Relaxed structures from a DFT study of Pd on Te's site in TeO2 (P41212)

They can include metastable forms and reference structures, such as a clean host or a free molecule. Learned potentials proposed many of the starting structures, and made any amorphous part.

A periodic cell (O32PdTe15, charge +1, net moment 1 μB), relaxed in HSE06 with forces of up to 0.17 eV/Å left:
48
Lattice="-9.6885 0 0 0 -9.6885 0 -4.8443 -4.8443 7.7035" pbc="T T T"
Te -4.665 -9.485 0.042
Te -9.576 -4.694 0.009
Te -4.786 -4.692 0.12
O -7.925 -1.011 0.33
O -3.214 -1.161 0.506
O -3.118 -5.961 0.563
O -7.979 -6.021 0.667
O -9.06 -3.471 1.333
O -4.187 -8.316 1.449
O -4.184 -3.566 1.468
O -9.113 -8.47 1.588
Te -7.528 -2.137 1.789
Te -2.616 -2.24 1.915
Te -7.497 -7.208 2
Te -2.596 -7.01 1.996
O -6.125 -10.355 2.397
O -11.115 -10.275 2.412
O -10.851 -5.543 2.408
O -5.974 -5.575 2.628
O -8.64 -11.293 3.203
O -3.709 -11.399 3.35
O -8.507 -6.625 3.456
O -3.561 -6.211 3.492
Te -9.916 -9.758 3.71
Te -5.065 -9.857 3.853
Te -9.813 -4.991 3.872
Te -5.104 -5.248 4.218
O -11.341 -3.596 4.198
O -6.793 -8.761 4.401
O -11.46 -8.451 4.374
O -6.413 -3.835 4.487
O -10.454 -10.888 5.183
O -5.463 -11.023 5.262
O -10.421 -6.023 5.301
O -5.593 -6.555 5.373
O -3.983 -4.488 5.545
Te -11.868 -12.154 5.586
Te -7.315 -7.65 5.825
Te -11.985 -7.401 5.83
Te -6.963 -12.313 5.881
O -8.594 -9.155 6.305
O -13.283 -8.994 6.318
O -8.356 -4.097 6.369
O -10.954 -12.858 7.038
O -6.226 -8.207 7.247
O -10.866 -7.96 7.232
O -5.869 -12.764 7.298
Pd -14.069 -14.1 7.582

A periodic cell (O32PdTe15), relaxed in HSE06 with forces of up to 0.13 eV/Å left:
48
Lattice="-9.6885 0 0 0 -9.6885 0 -4.8443 -4.8443 7.7035" pbc="T T T"
Te -9.494 -4.755 0.009
O -8.071 -1.236 0.3
O -7.944 -6.089 0.543
O -3.133 -6.051 0.538
O -3.126 -1.251 0.48
O -8.958 -8.624 1.369
O -4.112 -8.485 1.426
O -8.931 -3.666 1.428
O -4.182 -3.626 1.425
Te -7.497 -2.202 1.815
Te -7.483 -7.249 1.946
Te -2.593 -2.301 1.945
Te -2.583 -7.13 1.971
O -11.044 -10.382 2.416
O -11.001 -5.501 2.45
O -6.201 -10.288 2.461
O -6.18 -5.7 2.722
O -8.611 -11.434 3.234
O -3.763 -11.469 3.311
O -8.699 -6.761 3.285
O -3.683 -6.636 3.405
Te -5.003 -9.852 3.835
Te -9.858 -9.833 3.756
Te -9.82 -5.058 3.829
Te -4.98 -5.003 3.967
O -11.416 -8.542 4.344
O -11.321 -3.61 4.331
O -6.455 -8.406 4.447
O -6.549 -3.674 4.353
O -10.292 -10.898 5.24
O -5.543 -10.933 5.266
O -10.398 -6.093 5.272
O -5.389 -5.892 5.623
Te -7.034 -12.33 5.826
Te -11.875 -12.237 5.765
Te -11.959 -7.448 5.767
Te -7.072 -7.421 5.902
O -13.165 -4.16 6.048
O -13.232 -9.049 6.31
O -8.35 -8.969 6.324
O -8.371 -4.192 6.302
O -5.883 -12.91 7.182
O -10.796 -12.819 7.185
O -10.816 -7.989 7.154
O -5.966 -8 7.288
Pd -14.267 -14.376 7.48
Te -9.506 -14.4 7.697
Te -9.516 -9.543 7.689

A periodic cell (O32PdTe15, charge -1, net moment 1 μB), relaxed in HSE06:
48
Lattice="-9.6885 0 0 0 -9.6885 0 -4.8443 -4.8443 7.7035" pbc="T T T"
Pd -9.255 -9.255 0.001
Te -9.545 -4.68 0.008
Te -4.68 -4.679 0.001
O -7.945 -1.031 0.428
O -3.096 -6.004 0.526
O -3.107 -1.139 0.522
O -8.099 -6.085 0.602
O -4.177 -8.392 1.386
O -4.143 -3.567 1.396
O -8.98 -3.535 1.378
O -9.063 -8.467 1.77
Te -7.463 -2.146 1.847
Te -2.562 -7.144 1.916
Te -2.545 -2.233 1.931
Te -7.512 -7.191 2.004
O -6.11 -10.316 2.446
O -10.864 -5.581 2.418
O -11.026 -10.351 2.478
O -6.117 -5.549 2.456
O -8.561 -11.378 3.284
O -3.715 -11.433 3.318
O -3.642 -6.592 3.33
O -8.472 -6.561 3.493
Te -4.995 -5.015 3.847
Te -9.86 -9.838 3.857
Te -4.983 -9.827 3.852
Te -9.829 -4.984 3.852
O -11.405 -3.627 4.212
O -6.588 -8.557 4.387
O -11.437 -8.484 4.375
O -6.535 -3.716 4.42
O -10.394 -10.96 5.248
O -5.507 -6.18 5.227
O -5.472 -10.953 5.259
O -10.426 -6.019 5.287
Te -12.035 -12.356 5.702
Te -11.989 -7.406 5.789
Te -7.078 -7.389 5.774
Te -6.991 -12.307 5.858
O -13.311 -4.218 5.934
O -13.236 -9.021 6.319
O -8.411 -8.987 6.309
O -8.38 -4.136 6.327
O -10.929 -12.942 7.103
O -5.983 -7.951 7.183
O -10.848 -7.939 7.178
O -5.876 -12.789 7.276
Te -9.525 -14.388 7.697

A periodic cell (O32PdTe15, charge -2), relaxed in HSE06:
48
Lattice="-9.6885 0 0 0 -9.6885 0 -4.8443 -4.8443 7.7035" pbc="T T T"
Pd -9.122 -9.121 0
Te -9.562 -4.682 0.014
Te -4.688 -4.688 0
O -3.097 -6.018 0.521
O -3.088 -1.133 0.538
O -7.884 -0.995 0.455
O -8.176 -6.094 0.638
O -4.183 -8.399 1.378
O -4.141 -3.573 1.384
O -8.992 -3.517 1.363
O -9.208 -8.441 1.893
Te -2.547 -7.166 1.897
Te -2.53 -2.221 1.949
Te -7.455 -2.138 1.851
Te -7.653 -7.28 2.012
O -10.832 -5.604 2.407
O -6.114 -5.59 2.412
O -6.104 -10.308 2.452
O -11.066 -10.361 2.551
O -8.561 -11.383 3.286
O -3.745 -11.449 3.311
O -3.612 -6.603 3.315
O -8.455 -6.537 3.55
Te -5.003 -5.031 3.785
Te -9.875 -9.847 3.92
Te -4.975 -9.819 3.853
Te -9.824 -4.979 3.853
O -11.382 -3.609 4.154
O -6.605 -8.588 4.392
O -11.447 -8.455 4.389
O -6.539 -3.716 4.418
O -5.517 -6.221 5.154
O -10.434 -10.958 5.293
O -5.464 -10.947 5.253
O -10.449 -5.987 5.298
Te -12.125 -12.496 5.692
Te -12.01 -7.39 5.808
Te -7.066 -7.373 5.755
O -13.285 -4.363 5.811
Te -6.982 -12.299 5.852
O -13.243 -9.027 6.327
O -8.417 -8.984 6.32
O -8.361 -4.147 6.341
O -10.938 -13.02 7.065
O -5.839 -12.727 7.249
O -10.861 -7.941 7.183
O -5.978 -7.931 7.166
Te -9.526 -14.406 7.69

A periodic cell (O32PdTe15, charge -3, net moment 1 μB), relaxed in HSE06 with forces of up to 0.14 eV/Å left:
48
Lattice="-9.6885 0 0 0 -9.6885 0 -4.8443 -4.8443 7.7035" pbc="T T T"
Pd -9.071 -9.07 0
Te -9.56 -4.705 0.018
Te -4.68 -4.679 0
O -3.1 -5.985 0.536
O -7.847 -1.214 0.463
O -3.077 -1.115 0.544
O -8.152 -6.036 0.647
O -4.179 -8.392 1.359
O -9.025 -3.569 1.408
O -4.122 -3.551 1.375
Te -2.528 -7.159 1.883
Te -7.432 -2.267 1.893
O -9.265 -8.31 1.969
Te -7.693 -7.282 2.004
Te -2.509 -2.201 1.95
O -10.809 -5.603 2.411
O -6.06 -5.564 2.38
O -6.111 -10.342 2.458
O -11.067 -10.337 2.572
O -8.577 -11.41 3.278
O -3.734 -11.449 3.314
O -3.591 -6.581 3.303
O -8.372 -6.454 3.576
Te -4.993 -5.007 3.774
Te -9.851 -9.836 3.93
Te -4.991 -9.835 3.852
Te -9.798 -4.954 3.852
O -11.299 -3.527 4.129
O -6.604 -8.576 4.391
O -11.425 -8.434 4.402
O -6.566 -3.732 4.427
O -5.493 -6.222 5.133
O -5.498 -10.955 5.247
O -10.408 -10.903 5.325
O -10.448 -5.964 5.293
Te -12.127 -12.535 5.7
O -13.155 -4.419 5.735
Te -7.112 -12.274 5.812
Te -12.003 -7.371 5.822
Te -7.046 -7.352 5.755
O -13.236 -9.023 6.346
O -8.395 -8.965 6.33
O -8.414 -4.18 6.298
O -10.88 -12.996 7.057
O -6.059 -12.691 7.241
O -10.83 -7.943 7.169
O -5.959 -7.92 7.16
Te -9.551 -14.405 7.687

A periodic cell (O32PdTe15, charge -4), relaxed in HSE06 with forces of up to 0.13 eV/Å left:
48
Lattice="-9.6885 0 0 0 -9.6885 0 -4.8443 -4.8443 7.7035" pbc="T T T"
Pd -8.803 -8.796 0.026
Te -9.569 -4.712 0.038
Te -4.685 -4.684 0.013
O -7.873 -1.406 0.433
O -3.111 -5.966 0.557
O -3.115 -1.147 0.567
O -8.036 -5.818 0.724
O -4.158 -8.415 1.358
O -4.115 -3.561 1.392
O -9.16 -3.557 1.462
O -9.365 -8.158 1.914
Te -7.712 -7.281 1.911
Te -2.512 -7.157 1.875
Te -7.491 -2.363 1.921
Te -2.529 -2.213 1.983
O -10.834 -5.597 2.425
O -5.96 -5.529 2.375
O -6.145 -10.398 2.458
O -11.114 -10.312 2.589
O -3.768 -11.475 3.333
O -8.615 -11.407 3.279
O -3.581 -6.581 3.31
O -8.369 -6.421 3.555
Te -4.947 -5.027 3.805
Te -5.042 -9.88 3.86
Te -9.881 -9.784 3.924
Te -9.789 -4.955 3.859
O -11.277 -3.51 4.163
O -6.634 -8.602 4.389
O -11.425 -8.413 4.42
O -6.566 -3.76 4.441
O -5.479 -6.256 5.142
O -5.558 -10.979 5.266
O -10.442 -5.979 5.304
O -10.389 -10.802 5.352
Te -7.062 -7.37 5.744
Te -12.112 -12.544 5.797
Te -7.208 -12.327 5.805
O -12.993 -4.504 5.84
Te -12.003 -7.347 5.859
O -8.403 -8.963 6.337
O -8.4 -4.309 6.265
O -13.259 -8.995 6.369
O -10.665 -12.872 7
O -10.806 -7.951 7.168
O -5.993 -7.952 7.158
O -6.24 -12.717 7.282
Te -9.561 -14.409 7.684

A periodic cell (O32PdTe15, charge +2, net moment 2 μB), relaxed in HSE06 with forces of up to 0.11 eV/Å left:
48
Lattice="-9.6885 0 0 0 -9.6885 0 -4.8443 -4.8443 7.7035" pbc="T T T"
Te -9.501 -4.673 0.005
Te -4.661 -4.674 0
O -3.076 -5.829 0.537
O -8.15 -6.182 0.571
O -8.08 -1.149 0.622
O -2.906 -1.025 0.555
Pd -9.864 -9.859 0.788
O -4.163 -8.279 1.298
O -8.853 -3.624 1.435
O -4.231 -3.435 1.389
Te -2.565 -7.067 1.845
Te -7.283 -2.328 1.803
Te -2.633 -2.339 1.856
Te -7.533 -7.202 2.005
O -9.283 -8.398 2.081
O -6.023 -10.326 2.283
O -6.01 -5.674 2.341
O -10.87 -5.558 2.397
O -10.534 -10.571 2.519
O -3.539 -11.284 3.308
O -3.582 -6.596 3.333
O -8.142 -11.552 3.519
O -8.393 -6.461 3.503
Te -4.987 -9.783 3.727
Te -4.979 -5.097 3.774
Te -9.745 -9.554 3.909
Te -9.841 -5.006 3.854
O -6.608 -3.838 4.227
O -11.383 -8.559 4.293
O -6.606 -8.586 4.38
O -11.523 -3.722 4.356
O -5.579 -11.059 4.992
Te -7.264 -12.112 5.216
O -10.34 -10.953 5.245
O -5.427 -6.229 5.189
O -10.432 -6.141 5.228
Te -11.813 -12.108 5.645
Te -11.979 -7.421 5.742
Te -7.005 -7.366 5.766
O -8.443 -4.069 6.179
O -13.206 -9.085 6.273
O -8.435 -8.929 6.318
O -4.76 -13.688 6.854
O -5.761 -12.941 7.048
O -10.974 -12.926 7.11
O -10.902 -7.919 7.17
O -5.915 -7.903 7.207
Te -9.498 -14.294 7.611

A periodic cell (O32PdTe15, charge +4), relaxed in DD-RSH-CAM with forces of up to 0.18 eV/Å left:
48
Lattice="-9.6885 0 0 0 -9.6885 0 -4.8443 -4.8443 7.7035" pbc="T T T"
Te -9.453 -4.579 0.003
O -3.128 -5.894 0.335
O -7.983 -5.975 0.582
O -2.83 -0.97 0.56
O -8.314 -0.853 0.755
O -4.045 -3.487 0.919
Pd -9.954 -9.579 1.099
O -4.162 -8.288 1.292
O -8.985 -3.433 1.402
Te -2.628 -2.388 1.742
Te -2.628 -6.994 1.755
Te -7.236 -6.875 1.992
Te -7.538 -2.042 1.959
O -10.869 -5.608 2.348
O -5.954 -5.434 2.314
O -6.115 -10.324 2.365
O -10.731 -10.594 2.56
O -9.192 -8.762 2.649
O -3.737 -11.543 3.119
O -3.658 -6.459 3.194
O -8.278 -6.317 3.401
O -8.403 -11.217 3.594
Te -4.944 -9.901 3.739
Te -9.895 -5.052 3.821
Te -4.882 -4.942 3.779
Te -9.813 -9.94 4.072
O -6.39 -8.466 4.256
O -6.499 -3.744 4.333
O -11.288 -8.775 4.41
O -11.645 -4.02 4.463
O -5.513 -11.005 5.11
O -10.301 -6.318 5.107
O -5.382 -6.104 5.142
O -10.494 -11.259 5.21
O -8.861 -9.312 5.631
Te -6.837 -7.282 5.591
Te -11.93 -12.412 5.73
Te -7.027 -12.272 5.653
Te -11.87 -7.497 5.684
O -13.151 -8.972 6.315
O -8.279 -4.11 6.288
O -4.819 -13.603 7.137
O -10.927 -13.06 7.117
O -10.782 -7.967 7.099
O -5.971 -7.981 7.061
O -5.787 -12.663 7.185
Te -9.636 -9.576 7.479
Te -9.381 -14.37 7.663

A periodic cell (O32PdTe15, charge +3, net moment 1 μB), relaxed in DD-RSH-CAM with forces of up to 0.15 eV/Å left:
48
Lattice="-9.6885 0 0 0 -9.6885 0 -4.8443 -4.8443 7.7035" pbc="T T T"
Te -9.464 -4.626 0.035
O -3.119 -5.928 0.341
O -2.83 -0.96 0.549
O -8.075 -6.044 0.661
O -8.27 -0.943 0.693
Pd -9.978 -9.638 0.94
O -3.988 -3.483 0.877
O -4.166 -8.303 1.31
O -8.993 -3.481 1.426
Te -2.618 -7.011 1.768
Te -2.58 -2.342 1.761
Te -7.531 -2.062 1.939
Te -7.33 -6.957 2.073
O -6.102 -10.303 2.34
O -5.984 -5.532 2.339
O -10.868 -5.601 2.368
O -10.748 -10.608 2.537
O -9.143 -8.711 2.709
O -3.741 -11.52 3.107
O -3.645 -6.473 3.211
O -8.272 -6.257 3.487
O -8.392 -11.215 3.574
Te -4.943 -9.901 3.719
Te -9.915 -5.028 3.845
Te -4.912 -4.971 3.771
Te -9.786 -9.891 3.996
O -6.395 -8.442 4.256
O -6.504 -3.762 4.348
O -11.305 -8.774 4.417
O -11.663 -3.953 4.456
O -5.524 -11.007 5.083
O -10.366 -6.274 5.135
O -10.449 -11.212 5.191
O -5.39 -6.108 5.165
O -8.853 -9.279 5.631
Te -6.85 -7.287 5.612
Te -11.898 -12.333 5.723
Te -7.029 -12.27 5.651
Te -11.9 -7.519 5.696
O -8.295 -4.105 6.294
O -13.128 -9.035 6.367
O -4.728 -13.513 7.054
O -10.906 -13.019 7.105
O -10.789 -7.96 7.105
O -5.96 -7.993 7.06
O -5.786 -12.661 7.169
Te -9.609 -9.558 7.45
Te -9.401 -14.361 7.666

A periodic cell (O32PdTe15, charge +2), relaxed in DD-RSH-CAM with forces of up to 0.19 eV/Å left:
48
Lattice="-9.6885 0 0 0 -9.6885 0 -4.8443 -4.8443 7.7035" pbc="T T T"
Te -9.482 -4.642 0.003
O -3.028 -1.059 0.533
O -8.015 -6.019 0.564
O -3.107 -5.886 0.561
Pd -9.817 -9.623 0.653
O -8.198 -0.985 0.674
O -4.161 -8.317 1.323
O -8.951 -3.535 1.402
O -4.177 -3.478 1.367
Te -2.653 -2.322 1.833
O -9.186 -8.391 1.887
Te -7.404 -7.075 1.938
Te -2.591 -7.067 1.882
Te -7.456 -2.191 1.895
O -10.613 -10.409 2.35
O -6.052 -10.374 2.358
O -10.926 -5.583 2.432
O -6.044 -5.618 2.422
O -3.552 -11.321 3.28
O -3.646 -6.588 3.321
O -8.453 -6.523 3.362
O -8.286 -11.48 3.507
Te -5.021 -9.852 3.793
Te -9.854 -5.055 3.838
Te -9.75 -9.711 3.86
Te -4.985 -5.112 3.864
O -11.355 -8.628 4.325
O -6.59 -3.826 4.314
O -6.584 -8.641 4.392
O -11.494 -3.799 4.393
O -5.535 -11.105 5.07
O -10.383 -11.017 5.122
O -5.498 -6.262 5.197
O -10.374 -6.203 5.187
Te -7.112 -12.272 5.538
Te -11.816 -12.175 5.639
Te -11.904 -7.487 5.727
Te -7.048 -7.46 5.753
O -13.2 -9.024 6.302
O -8.399 -9.006 6.316
O -8.37 -4.092 6.281
O -4.62 -13.498 6.763
O -10.892 -12.875 7.072
O -5.795 -12.865 7.07
O -10.813 -7.978 7.121
O -5.96 -7.958 7.172
Te -9.476 -14.318 7.661
Te -9.497 -9.512 7.696

A periodic cell (O32PdTe15, charge +1, net moment 1 μB), relaxed in DD-RSH-CAM with forces of up to 0.22 eV/Å left:
48
Lattice="-9.6885 0 0 0 -9.6885 0 -4.8443 -4.8443 7.7035" pbc="T T T"
Te -9.564 -4.674 0.022
Te -4.655 -9.454 0.059
Te -4.769 -4.654 0.132
O -8.014 -1.038 0.367
O -3.17 -1.048 0.541
O -3.141 -5.89 0.646
O -7.921 -5.898 0.681
O -9.114 -3.443 1.326
O -4.221 -8.27 1.431
O -4.147 -3.455 1.382
O -8.928 -8.419 1.475
Te -7.594 -2.122 1.808
Te -2.612 -2.181 1.895
Te -7.451 -7.129 1.95
Te -2.631 -6.982 2.021
O -6.148 -10.409 2.422
O -11.084 -10.254 2.433
O -10.856 -5.592 2.445
O -5.921 -5.512 2.632
O -8.679 -11.293 3.218
O -3.696 -11.373 3.315
O -8.462 -6.615 3.405
O -3.577 -6.242 3.506
Te -5.09 -9.905 3.848
Te -9.935 -9.773 3.769
Te -9.815 -5.036 3.877
Te -5.092 -5.262 4.231
O -11.296 -3.627 4.224
O -6.78 -8.817 4.431
O -11.484 -8.522 4.417
O -6.443 -3.918 4.561
O -5.467 -11.1 5.212
O -10.47 -10.913 5.188
O -5.596 -6.58 5.329
O -10.421 -6.089 5.254
O -4.008 -4.467 5.496
Te -11.847 -12.192 5.577
Te -7.297 -7.697 5.808
Te -11.985 -7.441 5.832
Te -6.959 -12.345 5.871
O -8.588 -9.154 6.321
O -13.298 -8.965 6.343
O -8.378 -4.06 6.394
O -10.96 -12.87 7.032
O -6.21 -8.234 7.211
O -10.861 -7.982 7.202
O -5.884 -12.787 7.288
Pd -14.174 -14.161 7.581

A periodic cell (O32PdTe15), relaxed in DD-RSH-CAM with forces of up to 0.33 eV/Å left:
48
Lattice="-9.6885 0 0 0 -9.6885 0 -4.8443 -4.8443 7.7035" pbc="T T T"
Te -9.47 -4.729 0.011
O -8.086 -1.212 0.332
O -3.128 -1.214 0.513
O -7.947 -6.053 0.577
O -3.152 -6.018 0.574
O -8.949 -8.588 1.33
O -4.105 -8.458 1.398
O -8.929 -3.635 1.403
O -4.172 -3.591 1.392
Te -7.519 -2.183 1.814
Te -7.502 -7.219 1.944
Te -2.623 -2.276 1.947
Te -2.608 -7.108 1.971
O -11.073 -10.392 2.453
O -6.228 -10.301 2.484
O -11.033 -5.513 2.481
O -6.205 -5.728 2.75
O -8.645 -11.407 3.194
O -8.723 -6.743 3.248
O -3.792 -11.453 3.282
O -3.711 -6.639 3.38
Te -5.031 -9.878 3.83
Te -9.887 -9.85 3.763
Te -9.847 -5.078 3.828
Te -5 -5.034 3.963
O -11.414 -8.565 4.371
O -6.536 -3.711 4.381
O -11.312 -3.641 4.365
O -6.454 -8.441 4.468
O -5.556 -10.961 5.235
O -10.307 -10.924 5.213
O -10.411 -6.124 5.239
O -5.384 -5.923 5.579
Te -7.003 -12.359 5.825
Te -11.846 -12.256 5.769
Te -11.936 -7.472 5.767
Te -7.045 -7.441 5.896
O -13.137 -4.163 6.107
O -13.206 -9.038 6.339
O -8.34 -4.186 6.331
O -8.323 -8.954 6.356
O -5.851 -12.931 7.149
O -10.787 -7.999 7.121
O -10.754 -12.819 7.154
O -5.934 -8.005 7.255
Pd -14.245 -14.362 7.492
Te -9.481 -14.38 7.698
Te -9.495 -9.519 7.688

A periodic cell (O32PdTe15, charge -1, net moment 1 μB), relaxed in DD-RSH-CAM with forces of up to 0.12 eV/Å left:
48
Lattice="-9.6885 0 0 0 -9.6885 0 -4.8443 -4.8443 7.7035" pbc="T T T"
Pd -9.25 -9.249 0.001
Te -9.525 -4.653 0.01
Te -4.652 -4.652 0.001
O -7.956 -1.004 0.459
O -8.106 -6.034 0.636
O -3.112 -5.973 0.562
O -3.108 -1.107 0.551
O -4.17 -8.37 1.357
O -8.977 -3.502 1.351
O -4.133 -3.532 1.368
O -9.067 -8.412 1.733
Te -7.491 -2.12 1.849
Te -2.589 -7.123 1.917
Te -2.57 -2.209 1.931
Te -7.551 -7.168 1.997
O -10.898 -5.598 2.445
O -11.047 -10.356 2.497
O -6.141 -10.33 2.476
O -6.137 -5.553 2.489
O -8.599 -11.354 3.246
O -3.736 -11.416 3.29
O -3.671 -6.596 3.309
O -8.498 -6.553 3.471
Te -5.012 -5.042 3.848
Te -9.887 -9.855 3.856
Te -5.009 -9.853 3.852
Te -9.859 -5.014 3.852
O -11.398 -3.653 4.234
O -6.571 -8.579 4.415
O -11.441 -8.514 4.396
O -6.51 -3.753 4.458
O -10.397 -10.98 5.215
O -5.487 -10.984 5.229
O -5.512 -6.202 5.208
O -10.443 -6.053 5.259
Te -12.013 -12.395 5.708
Te -11.968 -7.432 5.788
Te -7.053 -7.413 5.774
Te -6.965 -12.335 5.855
O -13.257 -4.222 5.972
O -13.215 -9.014 6.348
O -8.377 -8.976 6.337
O -8.347 -4.132 6.354
O -10.878 -12.95 7.069
O -10.818 -7.956 7.143
O -5.848 -12.8 7.245
O -5.952 -7.952 7.154
Te -9.498 -14.369 7.695

A periodic cell (O32PdTe15, charge -2), relaxed in DD-RSH-CAM with forces of up to 0.14 eV/Å left:
48
Lattice="-9.6885 0 0 0 -9.6885 0 -4.8443 -4.8443 7.7035" pbc="T T T"
Pd -9.119 -9.118 0
Te -9.539 -4.659 0.017
Te -4.661 -4.66 0
O -7.888 -0.98 0.486
O -3.11 -5.985 0.554
O -3.091 -1.103 0.566
O -8.2 -6.063 0.683
O -4.18 -8.372 1.345
O -8.982 -3.492 1.336
O -4.128 -3.542 1.359
O -9.209 -8.413 1.873
Te -2.575 -7.141 1.897
Te -2.552 -2.198 1.948
Te -7.471 -2.119 1.854
Te -7.689 -7.266 2.018
O -10.86 -5.623 2.432
O -6.128 -10.321 2.481
O -6.131 -5.589 2.453
O -11.084 -10.368 2.567
O -8.594 -11.359 3.246
O -3.76 -11.428 3.282
O -3.637 -6.6 3.297
O -8.482 -6.533 3.537
Te -5.018 -5.051 3.794
Te -9.896 -9.862 3.91
Te -4.997 -9.841 3.852
Te -9.851 -5.006 3.852
O -11.377 -3.636 4.167
O -6.584 -8.603 4.421
O -11.444 -8.48 4.407
O -6.515 -3.749 4.458
O -5.524 -6.239 5.138
O -5.477 -10.972 5.223
O -10.433 -10.974 5.252
O -10.467 -6.015 5.272
Te -12.111 -12.532 5.686
Te -11.986 -7.418 5.807
Te -7.041 -7.395 5.756
O -13.258 -4.364 5.832
Te -6.964 -12.314 5.85
O -8.386 -8.971 6.345
O -13.216 -9.024 6.359
O -8.336 -4.137 6.369
O -10.907 -13.043 7.021
O -10.828 -7.954 7.15
O -5.947 -7.935 7.138
O -5.824 -12.732 7.217
Te -9.504 -14.383 7.688

A periodic cell (O32PdTe15, charge -3, net moment 1 μB), relaxed in DD-RSH-CAM:
{"group": "C2", "cell": {"a": 13.702, "b": 13.702, "c": 10.309, "beta": 131.65}, "sites": [["O", "4c", 0.0566, 0.8516, 0.6776], ["O", "4c", 0.0602, 0.5253, 0.4258], ["O", "4c", 0.067, 0.0323, 0.4214], ["O", "4c", 0.0731, 0.3486, 0.6837], ["O", "4c", 0.1099, 0.4669, 0.9263], ["O", "4c", 0.1183, 0.3934, 0.1752], ["O", "4c", 0.1282, 0.9679, 0.9392], ["O", "4c", 0.1285, 0.1489, 0.819], ["O", "4c", 0.1301, 0.6466, 0.8288], ["O", "4c", 0.1402, 0.2143, 0.074], ["O", "4c", 0.155, 0.7334, 0.0879], ["O", "4c", 0.1684, 0.2653, 0.5377], ["O", "4c", 0.1773, 0.9058, 0.2545], ["O", "4c", 0.1824, 0.5999, 0.3117], ["O", "4c", 0.1831, 0.7833, 0.5732], ["O", "4c", 0.2064, 0.1059, 0.3368], ["Pd", "2a", 0, 0.9421, 0], ["Te", "2a", 0, 0.4795, 0], ["Te", "2b", 0, 0.2634, 0.5], ["Te", "2b", 0, 0.7682, 0.5], ["Te", "4c", 0.1081, 0.0014, 0.7536], ["Te", "4c", 0.1143, 0.4996, 0.7559], ["Te", "4c", 0.1448, 0.2425, 0.2528], ["Te", "4c", 0.1545, 0.7736, 0.2614], ["Te", "4c", 0.2448, 0.5177, 0.4908], ["Te", "4c", 0.2487, 0.2339, 0.9975]]}

A periodic cell (O32PdTe15, charge -4), relaxed in DD-RSH-CAM with forces of up to 0.10 eV/Å left:
48
Lattice="-9.6885 0 0 0 -9.6885 0 -4.8443 -4.8443 7.7035" pbc="T T T"
Pd -8.801 -8.792 0.031
Te -9.548 -4.687 0.038
Te -4.658 -4.656 0.013
O -7.831 -1.432 0.423
O -3.118 -5.921 0.598
O -3.111 -1.117 0.596
O -8.072 -5.802 0.762
O -4.145 -8.379 1.315
O -9.157 -3.539 1.444
O -4.112 -3.524 1.366
O -9.377 -8.135 1.889
Te -7.754 -7.259 1.915
Te -2.528 -7.125 1.875
Te -7.522 -2.356 1.924
Te -2.553 -2.19 1.983
O -10.851 -5.594 2.449
O -5.963 -5.512 2.394
O -6.173 -10.425 2.482
O -11.144 -10.327 2.62
O -8.656 -11.378 3.234
O -3.787 -11.465 3.312
O -3.594 -6.569 3.291
O -8.398 -6.412 3.525
Te -4.963 -5.047 3.819
Te -5.075 -9.914 3.86
Te -9.9 -9.801 3.91
Te -9.805 -4.974 3.858
O -11.269 -3.537 4.189
O -6.624 -8.625 4.412
O -11.415 -8.431 4.439
O -6.538 -3.803 4.485
O -5.493 -6.289 5.11
O -5.585 -11.009 5.24
O -10.371 -10.809 5.331
O -10.441 -5.997 5.277
Te -7.04 -7.394 5.742
Te -12.084 -12.581 5.788
Te -7.199 -12.36 5.801
Te -11.97 -7.365 5.858
O -12.969 -4.507 5.873
O -8.383 -4.306 6.282
O -13.224 -8.982 6.413
O -8.368 -8.96 6.363
O -10.649 -12.905 6.964
O -10.761 -7.957 7.128
O -5.964 -7.949 7.128
O -6.265 -12.674 7.294
Te -9.536 -14.387 7.684

A periodic cell (O32PdTe15, net moment 2 μB), relaxed in DD-RSH-CAM with forces of up to 0.25 eV/Å left:
48
Lattice="-9.6885 0 0 0 -9.6885 0 -4.8443 -4.8443 7.7035" pbc="T T T"
Te -4.622 -9.565 0.008
Pd -9.153 -9.179 0.012
Te -9.537 -4.656 0.001
Te -4.639 -4.673 0.002
O -3.097 -5.985 0.546
O -7.908 -1.017 0.473
O -3.134 -1.147 0.571
O -8.093 -6.083 0.652
O -8.985 -3.511 1.34
O -4.159 -8.382 1.361
O -4.135 -3.574 1.391
O -9.132 -8.615 1.799
Te -2.578 -7.136 1.899
Te -2.583 -2.26 1.942
Te -7.487 -2.144 1.857
Te -7.444 -7.091 2.041
O -10.876 -5.624 2.447
O -11.08 -10.388 2.534
O -6.112 -10.378 2.468
O -6.145 -5.667 2.461
O -3.719 -11.468 3.326
O -8.609 -11.371 3.264
O -3.659 -6.606 3.293
O -8.48 -6.574 3.479
Te -9.884 -9.874 3.82
Te -5.006 -9.887 3.856
Te -5.008 -5.091 3.866
Te -9.843 -5.039 3.856
O -11.381 -3.676 4.239
O -6.595 -8.62 4.387
O -11.42 -8.549 4.413
O -6.496 -3.81 4.454
O -10.459 -11.016 5.232
O -5.49 -11.008 5.236
O -5.509 -6.292 5.153
O -10.435 -6.076 5.26
Te -11.876 -12.295 5.658
Te -6.959 -12.365 5.849
Te -11.948 -7.465 5.804
Te -7.072 -7.467 5.759
O -3.74 -4.362 5.922
O -13.202 -9.04 6.346
O -8.392 -9.013 6.31
O -8.327 -4.172 6.367
O -10.889 -12.955 7.055
O -5.965 -8.01 7.138
O -5.836 -12.782 7.24
O -10.805 -7.982 7.163
